r²SCAN gives Sr3EuO4 (Cmmm) a total magnetic moment per atom of 0.88 Bohr magnetons per atom.
Measurements on RbIO3 (Pm-3m) find a volume of 18.47 Å³/atom (diffraction). HSE predicts that rubidium iodate (R3m) has a cell volume per atom of 19.3 Å³/atom.
r²SCAN predicts that Heusler MnRu2Sb has a total magnetic moment per atom of 0.00 Bohr magnetons per atom.
r²SCAN predicts that InTlBr2 (Amm2) has a crystallographic density D_x of 5.93 g/cm^3 and an energy of cohesion of 2.66 eV/atom.
r2SCAN+rVV10 gives Ac2K3Te4I (P2_1/m) a total magnetic moment per atom of 0.00 Bohr magnetons per atom.
LDA predicts that Pb3Rh (I-42m) has an enthalpy of formation of -0.01 eV/atom.
PET-MAD, harmonic (on a structure that the potential relaxed and DFT didn't) gives HgKCs3Se3 (P-62c) a lowest Γ-point optical phonon frequency from a machine-learned potential (negative if imaginary) of -42 cm-1, a highest Γ-point phonon frequency without LO-TO splitting (machine-learning potential) of 183 cm-1, a phonon ω_min over cell-doubling q (ML potential, < 0 if imaginary) of -34 cm-1, a MLIP minimum phonon frequency ω_min (negative if imaginary, otherwise 0) of -42 cm-1 and a MLIP maximum phonon frequency of 192 cm-1.
GGA-PBE gives VCsF3 (P6_3/mmc) a max. atomic moment of 2.04 μB, a saturation magnetic polarisation J_s of 0.00 T and a FM stabilisation energy against the most favourable competing order of -206 meV per magnetic atom.
HSE gives ytterbium orthotantalate (C2/c) a theoretical E_gap of 4.61 eV.
r²SCAN gives Cm2Au2In (P4/mbm) a crystallographic density D_x of 13.52 g/cm^3, an energy above the convex hull of competing phases of -7 meV atom⁻¹, an energy of cohesion of 4.14 eV/atom and a DOS at E_F of 0.57 per eV per atom.
GGA-PBE gives Ba2MnTaO6 (I4/mmm) a total magnetic moment per atom of 0.00 Bohr magnetons per atom.
HSE gives CsSrBr3 (P4/mbm) a theoretical minimum direct band gap of 5.68 eV.